Formation energy: theory against experiment

wolframite-type FeWO4. Calculations give -2.046 eV/atom with r2SCAN meta-GGA, -2.017 eV/atom with PBE0 and -2.005 eV/atom with HSE06 hybrid DFT. Measurements give -1155 kJ/mol, or -1.9951 eV/atom (formation enthalpy, 298 K) and -274.1 kcal/mol, or -1.981 eV/atom (formation enthalpy, 298 K).

monoclinic Na2CO3. Calculations give -1.76 eV/atom with GGA-PBE, -1.794 eV/atom with PBE0 and -1.794 eV/atom with GGA-PBEsol. Measurements give -1132 kJ/mol, or -1.955 eV/atom (formation enthalpy, monoclinic, 298 K).

rock-salt RbBr (Fm-3m). Calculations give -2.16 eV/atom with DFT-LDA, -1.989 eV/atom with r2SCAN meta-GGA and -1.858 eV/atom with GGA-PBEsol. In the lab it is -394.59 kJ/mol, or -2.0448 eV/atom (formation enthalpy, 298 K), -389 kJ/mol, or -2.02 eV/atom (formation enthalpy, 298 K), -394.6 kJ/mol, or -2.045 eV/atom (formation enthalpy, cubic, 298 K) and -389.2 kJ/mol, or -2.017 eV/atom (formation enthalpy, 298 K, thermochemical table).

CuAl2O4 spinel. Calculations give -2.591 eV/atom with DFT-LDA, -2.231 eV/atom with GGA-PBE and -2.322 eV/atom with GGA-PBEsol. Experiment gives -1823 kJ/mol, or -2.6984 eV/atom (formation enthalpy, 298 K).

SbTeI (C2/m). Calculations give -0.235 eV/atom with GGA-PBE, -0.258 eV/atom with HSE06 hybrid DFT and -0.266 eV/atom with r2SCAN meta-GGA. Experiment gives -55.9 kJ/mol, or -0.193 eV per atom (formation enthalpy, at 298 K, by electromotive force measurements).

TaN (P6/mmm). Calculations give -0.88 eV/atom with r2SCAN meta-GGA and -0.715 eV/atom with GGA-PBE. Measurements give -59 kcal/mol, or -1.28 eV/atom (formation enthalpy, B35 type, 298 K).

Ti2Cu (I4/mmm). Calculations give -0.117 eV/atom with r2SCAN meta-GGA, -0.127 eV/atom with GGA-PBEsol and -0.127 eV/atom with GGA-PBE. Experiment gives -24.6 kJ/mol, or -0.08499 eV/atom (formation enthalpy, calorimetry).

rhombohedral AsI3. Calculations give -0.209 eV/atom with r2SCAN meta-GGA and -0.199 eV/atom with r2SCAN+D4. In the lab it is -13.7 kcal/mol, or -0.149 eV/atom (formation enthalpy, 298 K), -57 kJ/mol, or -0.148 eV/atom (formation enthalpy, 298 K) and -58.2 kJ/mol, or -0.151 eV/atom (formation enthalpy, D0_5, trigonal, 298 K).

NaUO3 (Pnma). Calculations give -3.117 eV/atom with r2SCAN+U and -3.14 eV/atom with r2SCAN meta-GGA. Measurements give -1496 kJ/mol, or -3.101 eV/atom (formation enthalpy, 298.15 K, solution calorimetry), -1497.6 kJ/mol, or -3.1043 eV/atom (formation enthalpy, 298.15 K, solution calorimetry), -1495 kJ/mol, or -3.099 eV per atom (formation enthalpy, give or take 0.021, at 298 K, by solution calorimetry) and -360 kcal/mol, or -3.12 eV/atom (formation enthalpy, 298 K).

calcite (CaCO3). Calculations give -2.308 eV/atom with GGA-PBE, -2.408 eV/atom with rVV10 and -2.351 eV/atom with HSE06 hybrid DFT. In the lab it is -1207 kJ/mol, or -2.502 eV/atom (formation enthalpy, marble (calcite), 298 K), -1206.8 kJ/mol, or -2.5015 eV/atom (formation enthalpy, calcite, 298 K, assessed for consistency with phase equilibria), -1206.9 kJ/mol, or -2.5018 eV/atom (formation enthalpy, calcite, 298 K) and -1206.9 kJ/mol, or -2.5017 eV/atom (formation enthalpy, 298 K).

SmBr3 (Cmcm). Calculations give -2.166 eV/atom with r2SCAN+rVV10. In the lab it is -857 kJ/mol, or -2.22 eV/atom (formation enthalpy) and -216 kcal/mol, or -2.34 eV/atom (formation enthalpy, 298 K).

P4S5 (P21). Calculations give -0.255 eV/atom with r2SCAN+D3(BJ), -0.2 eV/atom with r2SCAN meta-GGA and -0.227 eV/atom with PET-OMAD-S+D3(BJ) (machine-learned potential). In the lab it is -72.8 kcal/mol, or -0.351 eV/atom (formation enthalpy, 298 K).